Calculated properties

[r2SCAN meta-GGA] PdPt₃S₄ [Fmmm, orthorhombic]: direction-averaged hole mass m_h (harmonic mean) = 0.484 mₑ, VRH shear modulus G = 31.89 GPa, aggregate Young's modulus Y (VRH) = 88.68 GPa, largest normal-mode wavenumber at the simulation cell's Brillouin-zone center = 459.4 cm^-1, mixing enthalpy with respect to P42/mmc PtS and P42/mmc PdS = -0.964 meV atom⁻¹, Poisson's ratio (Hill) = 0.391
[DFT (PBEsol)] monoclinic silver(I) carbonate, (010) biaxial strain, ε_∥ = +1.5%, ε_⊥ = 0 (remark: without LO-TO splitting): highest phonon wavenumber at q = 0 (without LO–TO splitting) = 1487 cm^-1
[DFT (PBEsol)] zinc-blende BeS [F-43m]: lattice thermal conductivity (κ_xx + κ_yy + κ_zz)/3 at 300 K = 184.9 W/(m·K), average lattice thermal conductivity of the isotopically pure crystal at 300 K = 204.8 W/(m·K)
[r2SCAN meta-GGA] Cd₂Zn₄Se₄STe [P1, triclinic], at the lattice parameters of Mg₂Zn₄Se₄STe: total (electronic + ionic) dielectric constant = 9.3
[HSE06 hybrid DFT] Ru2Pt3Ag [P4/mmm]: E_form = 0.06 eV/atom
[r2SCAN meta-GGA] Heusler Co₂FeSn: DOS within ~0.2 eV of E_F = 0.144 states/eV per atom, electron spin polarization in an energy window around E_F = 97.64 %, max. atomic spin moment m_s = 3.206 μ_B
[PET-MAD-S 1.6+D3(BJ) (machine-learned potential)] Hf₃S₅Se [Cm, monoclinic]: E_form = -1.84 eV/atom
[GLLB-SC] HgZn3SSe3 [Cm]: calculated direct gap E_g,dir = 1.312 eV
[HSE06 hybrid DFT] KNaZnO2 [C2/c]: calculated direct gap E_g,dir = 3.396 eV
[HSE06 hybrid DFT] A15 trivanadium silicide [Pm3̄n, cubic], uniaxially strained by +1.6% along [111]: average volume per atom = 12.7 Å3/atom; vs measured: unstrained V3Si (Pm-3n): volume 13.30 Å³/atom (diffraction)
[HSE06 hybrid DFT] Ba₂Ca₂SiGeSe₈ [Pm, monoclinic], at the lattice parameters of Ba₂Ca₂SiGeS₈: frequency of the lowest Γ-point optical mode (negative values denote imaginary frequencies) = -47.60 cm^-1
[vdW-DF3-opt1] Cu2Se [P43212]: average volume per atom = 15.9 Å3/atom; vs measured: Cu2Se (F-43m): volume 16.60 Å³/atom (diffraction)
[MACE-MPA-0 (machine-learned potential)] CaRhMnSi2 [I-4m2] (remark: without LO-TO splitting): highest phonon wavenumber at q = 0 (without LO–TO splitting) = 324 cm^-1
[SOGGA] LiAgO [F4̄3m, cubic] (remark: doubtful: the cell is unstable against strain in DFT): second-order elastic constant C11 = 136.8 GPa, second-order elastic constant C12 = 62.77 GPa, second-order elastic constant C44 = -354.1 GPa
[HSE06 hybrid DFT] HfTi₃Mo₂Pt₂ [I4mm, tetragonal]: calculated band gap = 0.00 eV
[optB86b-vdW] Na₂MgPbSe₄ [I4̄, tetragonal], pressure: 1 GPa (remark: doubtful: it relaxed to a cell whose proportions differ from the given one's by over 8%): average volume per atom = 27.8 Å3/atom
[rVV10] GeAsSe [Pnna, orthorhombic]: average volume per atom = 26.7 Å3/atom; vs measured: volume 24.94 Å³/atom (diffraction)
[DFT (PBEsol)] Hg4Zn4Se5S3 [P1]: largest normal-mode wavenumber at the simulation cell's Brillouin-zone center = 309.1 cm^-1, mixing enthalpy with respect to Pna21 HgZnS₂ and Pna21 HgZnSe₂ = 1.619 meV atom⁻¹
[r2SCAN meta-GGA] calcium zinc oxysulfide (CaZnOS) [P6₃mc, hexagonal]: lattice thermal conductivity (κ_xx + κ_yy + κ_zz)/3 at 300 K = 6.951 W/(m·K), κ_ph(300 K) perpendicular to the c axis = 7.680 W/(m·K), lattice thermal conductivity in the c direction at 300 K = 5.493 W/(m·K), average lattice thermal conductivity of the isotopically pure crystal at 300 K = 7.106 W/(m·K)
[HSE06 hybrid DFT] YZrZn₂ [Amm2, orthorhombic]: average volume per atom = 21.2 Å3/atom
[DFT (PBEsol)] V₉Ti₂Re [Cmmm, orthorhombic], +1% isotropic strain within the (010) plane: calculated band gap = 0.00 eV
[DFT (PBEsol)] InAl₅As₆ [R3, rhombohedral] (remark: without LO-TO splitting): highest phonon wavenumber at q = 0 (without LO–TO splitting) = 353 cm^-1
[DFT (PBEsol)] Li₂NbBiO₆ [R3̄, rhombohedral]: direction-averaged hole mass m_h (harmonic mean) = 1.974 mₑ, VRH shear modulus G = 77.54 GPa, aggregate Young's modulus Y (VRH) = 193.4 GPa, second-order elastic constant C11 = 228.1 GPa, second-order elastic constant C12 = 56.06 GPa
[DFT (PBEsol)] K₂NaVO₈ [I4̄2m, tetragonal]: bulk modulus B = 37 GPa